## Ag3SO4F [P-43m], at 8 GPa
HISS results
average volume per atom: 12.8 Å^3/atom

## AuCu2 [C2/m, monoclinic]
EAM (force field) results
average volume per atom: 13.7 Å^3/atom

## Ti3Mo3IrCu [R3]
HSE results
average volume per atom: 15.0 Å^3/atom

## Ti3CuAl2 [P2/m, monoclinic]
PET-OMat-S (machine-learned potential) results
average volume per atom: 15.6 Å^3/atom

## In2GaN3 [P-3m1, trigonal], at 15 GPa
GGA-PBEsol results
average volume per atom: 10.8 Å^3/atom

## cubic aluminium nitride [F-43m, cubic], +3% uniaxial strain along [001]
MEAM (force field) results
average volume per atom: 10.4 Å^3/atom
expt.: unstrained AlN (P63mc): volume 10.43 Å³/atom (diffraction)

## NbW3 [Immm, orthorhombic], at 2 GPa
optB86b-vdW results
average volume per atom: 16.2 Å^3/atom

## Ir4SeS3F4 [R3m, rhombohedral]
PET-MAD-S 1.6+D3(BJ) (machine-learned potential) results
average volume per atom: 16.5 Å^3/atom